{"compound": "BaFe9P5", "space_group": "P63/mmc", "method": "GGA-PBE", "magnetic moment [Bohr magnetons per atom]": 0.7}
{"compound": "platinum nickel silicide (Pt₃NiSi₄)", "space_group": "Pmc2₁, orthorhombic", "method": "GGA-PBE", "cell parameter a [Å]": 3.557, "lattice constant b [Å]": 11.89, "lattice parameter c [Å]": 5.526, "mass per unit volume [g/cm3]": 10.75, "nearest-neighbor distance averaged over all atoms [Å]": 2.391, "smallest first-neighbour distance of nickel [Å]": 2.363}
{"compound": "niobium molybdenum vanadium oxide (Nb₂MoVO₈)", "space_group": "Cmm2, orthorhombic", "method": "r²SCAN", "remark": "not the ground state; doubtful", "average volume per atom [Å³ per atom]": 11}
{"compound": "Pd", "space_group": "Fm-3m, cubic", "method": "r²SCAN", "D(E) averaged from about 0.2 eV below to about 0.2 eV above EF [states/eV per atom]": 2.073, "Fermi-surface average of vF [10⁵ m/s]": 2.919, "modulus of rigidity (Hill average) [GPa]": 42.71, "E_Hill [GPa]": 119.1, "C11 [GPa]": 218.8, "C12 [GPa]": 172.3, "observed": "shear modulus 43.5 GPa (fcc), Young's modulus 123 GPa (polycrystal, conventional grain size), C11 227.1 GPa (fcc, 298 K), C12 176.1 GPa (fcc, 0 K)"}
{"compound": "VMoTe4", "space_group": "P2/m", "method": "GGA-PBEsol", "mass per unit volume [g/cm3]": 7.314, "nearest-neighbor distance averaged over all atoms [Å]": 2.677, "cell parameter a [Å]": 6.060, "lattice constant b [Å]": 3.493, "lattice parameter c [Å]": 7.051, "conventional unit cell angle β [degrees]": 90.12}
{"compound": "ordered MgS₀.₅Se₀.₅", "space_group": "R3m, rhombohedral", "method": "LDA", "computed minimum direct band gap [eV]": 2.405}
{"compound": "chromium nitride (CrN)", "space_group": "I4/mmm, tetragonal", "method": "GGA-PBE", "average volume per atom [Å³ per atom]": 9, "observed": "CrN (Fm-3m): volume 8.92 Å³/atom (diffraction)"}
{"compound": "tin silicide (SnSi₅)", "space_group": "Imm2, orthorhombic", "method": "GGA-PBEsol", "bulk modulus B0 [GPa]": 82}
{"compound": "AuCuCd₄Sn₄ intermetallic", "space_group": "C2, monoclinic", "method": "GGA-PBE", "computed energy gap [eV]": 0.0}
{"compound": "barium lead tin oxide (BaPbSn₂O₆)", "space_group": "Amm2, orthorhombic", "system": "(100) in-plane biaxial strain of -1.5%", "method": "PET-OMat-S (machine-learned potential)", "total energy per atom referenced to zero strain [meV atom⁻¹]": 5.372, "mean in-plane stress (negative in compression) [GPa]": -4.112}
{"compound": "Sn2NbTiO6", "space_group": "I4mm", "system": "+3% biaxial strain in the (001) plane", "method": "PET-MAD-S 1.6 (machine-learned potential)", "total energy per atom referenced to zero strain [meV atom⁻¹]": 7.413, "mean in-plane stress (negative in compression) [GPa]": 3.887}
{"compound": "Hf1 S1 Si1", "space_group": "P4/nmm, tetragonal", "system": "(001) in-plane biaxial strain of -1%", "method": "GGA-PBEsol", "computed energy gap [eV]": 0.0, "observed": "unstrained Hf1 S1 Si1 (PbFCl-type tetragonal, P4/nmm): band gap 0 eV (metallic, no gap)"}
{"compound": "magnesium zinc oxide (Mg₅ZnO₆)", "space_group": "C2/m, monoclinic", "system": "(001)-plane biaxial strain: +2.4%, cell clamped out of plane", "method": "PBE+D3", "remark": "doubtful", "mh* (harmonic average over directions) [m0]": 2.181}
{"compound": "willemite-II Si₃N₄", "system": "(110)-plane biaxial strain: -4.5%, cell clamped out of plane", "method": "GLLB-SC", "remark": "doubtful", "mh* (harmonic average over directions) [m0]": 1.465}
{"compound": "strontium lead titanium oxide (SrPbTi₂O₆)", "space_group": "Pmm2, orthorhombic", "method": "GGA-PBEsol", "lowest ω_opt(Γ) (< 0 if imaginary) [1/cm]": 60.43}
{"compound": "rutile SnO₂", "space_group": "P4₂/mnm, tetragonal", "system": "(001) in-plane biaxial strain of -1.6%", "method": "rigid-ion Morse (force field)", "total energy per atom referenced to zero strain [meV atom⁻¹]": 8.044, "mean in-plane stress (negative in compression) [GPa]": -6.875}
{"compound": "AlMo intermetallic", "space_group": "Cmmm, orthorhombic", "method": "LDA", "remark": "doubtful", "Fermi-surface average of vF [10⁵ m/s]": 6.539}
{"compound": "As2Te3", "system": "sheet, +4.8% biaxial strain in its plane", "method": "WC", "remark": "doubtful: the gap is so narrow that the bands may be inverted", "me* [m0]": 0.11}
{"compound": "titanium molybdenum selenide (TiMoSe₄)", "space_group": "P-6m2, hexagonal", "system": "[0001]–[11-20] shear strain: +2.25%", "method": "PBE+D3(BJ)", "total energy per atom referenced to zero strain [meV atom⁻¹]": 0.419, "τ [GPa]": 0.291}
{"compound": "TiSiGe", "space_group": "Pnma", "method": "r²SCAN", "average volume per atom [Å³ per atom]": 15}
{"compound": "ordered Sc₀.₆In₀.₂Al₀.₂N", "space_group": "Cm, monoclinic", "method": "PET-OMAD-S (machine-learned potential)", "modulus of rigidity (Hill average) [GPa]": 130.3, "E_Hill [GPa]": 322.2, "VRH Poisson's ratio": 0.237, "longitudinal acoustic velocity (polycrystalline average) [km/s]": 8.449, "transverse wave speed cT in a polycrystalline solid [km/s]": 4.963, "Debye temperature (elastic) [K]": 739.0}
{"compound": "hafnium niobium nitride (HfNbN₂)", "space_group": "P-6m2, hexagonal", "system": "(0001) in-plane biaxial strain of +1%", "method": "GGA-PBE", "lattice strain Δd/d0 of the (0001) planes [%]": -0.516}
{"compound": "C8 Pb1 Si7", "space_group": "P3m1, trigonal", "system": "under uniaxial strain of -3% in the [0001] direction, other dimensions fixed", "method": "GGA-PBE", "total energy per atom referenced to zero strain [meV atom⁻¹]": 15.96, "applied uniaxial stress (σ > 0 for tension) [GPa]": -15.23}
{"compound": "scandium indium aluminum nitride (Sc₂In₃AlN₆)", "space_group": "Amm2, orthorhombic", "method": "GGA-PBEsol", "longest In bond length in the first coordination shell [Å]": 2.461}
{"compound": "TaRu2Ag", "space_group": "Fm-3m", "system": "at 5 GPa", "method": "GGA-PBE", "average volume per atom [Å³ per atom]": 15}
{"compound": "Sn2S3Se", "space_group": "Imm2", "system": "-0.75% biaxial strain in the (001) plane", "method": "GGA-PBEsol", "total energy per atom referenced to zero strain [meV atom⁻¹]": 0.739, "mean in-plane stress (negative in compression) [GPa]": -0.545}
{"compound": "Ge", "system": "two-dimensional structure", "method": "HSE", "computed energy gap [eV]": 0.0}
{"compound": "yttrium scandium tantalum oxide (YScTa₂O₈)", "space_group": "P2, monoclinic", "system": "(001) in-plane biaxial strain of -1.6%", "method": "SevenNet-l3i5 (machine-learned potential)", "average volume per atom [Å³ per atom]": 12}
{"compound": "ordered W₀.₅Mo₀.₅Te₂", "system": "two-dimensional structure", "method": "r²SCAN", "ionization potential [eV]": 5.0}
{"compound": "B2 TiRu", "space_group": "Pm-3m", "system": "-0.8% biaxial strain in the (110) plane", "method": "GGA-PBEsol", "D(E) averaged from about 0.2 eV below to about 0.2 eV above EF [states/eV per atom]": 0.267, "Fermi-surface average of vF [10⁵ m/s]": 6.723, "total energy per atom referenced to zero strain [meV atom⁻¹]": 2.343, "mean in-plane stress (negative in compression) [GPa]": -3.336}
{"compound": "O8 P1 Pb3 V1", "space_group": "R3m, rhombohedral", "method": "rev-vdW-DF2", "mh* (harmonic average over directions) [m0]": 1.814}
{"compound": "yttrium gallium nitride (YGa₂N₃)", "space_group": "P2₁/m, monoclinic", "method": "r²SCAN", "⟨dNN⟩ (Ga site, 6-fold coordination) [Å]": 2.230}